Computed values

We ran r2SCAN on Y8C5 [No. 12] and found that its ΔH_f is -0.37 eV/atom. We ran HSE06 on hexagonal ZnTe [No. 186] and found that its ΔH_f is -0.61 eV/atom. When ZnTe (F-43m) is measured, the formation enthalpy is -117.57 kJ/mol. When Ba3PbBi2O9 [No. 12] is calculated with r2SCAN, the ΔH_f is -1.97 eV/atom. When Ni2IO6 [No. 58] is calculated with r²SCAN+U, the ΔH_f is -0.72 eV/atom. When YMoN2 [No. 62] is calculated with r2SCAN, the ΔH_f is -1.31 eV/atom. When BiRhTe [No. 29] is calculated with r²SCAN+rVV10, the ΔH_f is -0.43 eV/atom. When Mn3Co [No. 63] is calculated with r2SCAN, the ΔH_f is -0.11 eV/atom. When PbBiS2F [No. 129] is calculated with optB86b-vdW, the ΔH_f is -1.06 eV/atom. We ran r²SCAN+rVV10 on CaTi3O7 [No. 62] and found that its ΔH_f is -3.33 eV/atom. We ran r²SCAN+D4 on HfAg3 [No. 123] and found that its ΔH_f is 0.06 eV/atom. When Ta2Ni9Cu [C2/m] is calculated with r2SCAN, the ΔH_f is -0.12 eV/atom. When ZnAl2O4 spinel is calculated with r²SCAN+U, the ΔH_f is -2.98 eV/atom. Measurements on it find a formation enthalpy of -2071.1 kJ/mol, or -3.0665 eV/atom (cubic, 298 K). We ran r2SCAN on LaCoN3 [No. 100] (NSP calculation) and found that its ΔH_f is -0.46 eV/atom. We ran optB86b-vdW on LiCaN [No. 62] and found that its ΔH_f is -0.80 eV/atom. Experimentally, it has a formation enthalpy of -217 kJ/mol (powder, high-temperature oxide melt drop solution calorimetry). When LiSmMo2O8 [No. 13] is calculated with r2SCAN, the ΔH_f is -2.58 eV/atom. When MgNi3Si2 [No. 74] is calculated with r2SCAN, the ΔH_f is -0.48 eV/atom. We ran r2SCAN on BaPrBi [I4/mmm] and found that its ΔH_f is -0.93 eV/atom. We ran r2SCAN on NiIrB [No. 11] and found that its ΔH_f is -0.19 eV/atom. We ran r2SCAN on Ho3Ni6Al2 [Im-3m] and found that its ΔH_f is -0.57 eV/atom. When LaBiO2I2 [No. 99] is calculated with r2SCAN, the ΔH_f is -2.04 eV/atom. We ran r2SCAN on Ca2Hf3O8 [No. 12] and found that its ΔH_f is -3.63 eV/atom. We ran r2SCAN on Ba3Lu2O5Te [P4/mmm] and found that its ΔH_f is -3.19 eV/atom. We ran r²SCAN+rVV10 on Sr4As2O [No. 139] and found that its ΔH_f is -1.88 eV/atom. When Na2MgHf(PO4)2(SO4) [No. 9] is calculated with PBE0, the ΔH_f is -2.48 eV/atom.